First-principles data

crystal & space group & theory & result & measured \\
\hline
Cs$_2$Ba$_3$SiCl$_4$ & No. 71 & HSEsol & energy of formation -1.79 eV per atom & - \\
NaCl-type HoBi & - & r²SCAN & volume 30.9 Å³ per atom & volume = 30.20 Å³/atom (diffraction) \\
BaLa$_2$Ni$_2$O$_6$ & No. 139 & r2SCAN+U & net moment 0.00 μB per atom & - \\
Mg$_3$Au & No. 165 & r²SCAN & volume 19.9 Å³ per atom & volume = 19.73 Å³/atom (diffraction) \\
CoI2 & C2 & r2SCAN+U & largest atomic moment 2.59 μB; magnetisation 0.00 T; lead of parallel spins over the best other order -27.3 meV per magnetic atom & - \\
EuH$_2$ & No. 62 & GGA-PBE & density 6.43 g/cm³; energy above competing phases -27 meV/atom; cohesive energy 2.74 eV/atom & - \\
Li$_5$BiS$_4$ & No. 160 & r2SCAN+rVV10 & density 3.35 g/cm³; cohesive energy 3.52 eV/atom; states at Fermi level 0.017 per eV per atom & - \\
BeFe$_2$O$_4$ & No. 5 & r2SCAN+U & net moment 0.00 μB per atom & - \\
RaSbI & No. 62 & vdW-DF3-opt2 & net moment 0.00 μB per atom & - \\
FeZrTe & F-43m & r2SCAN+rVV10 & density 8.29 g/cm³; energy above competing phases 246 meV/atom; cohesive energy 4.94 eV/atom & - \\
ScInN2 & Pna21 & r²SCAN & net moment 0.00 μB per atom & - \\
Pb$_2$ZnTiO$_5$ & No. 99 & vdW-DF-cx & volume 13.9 Å³ per atom & - \\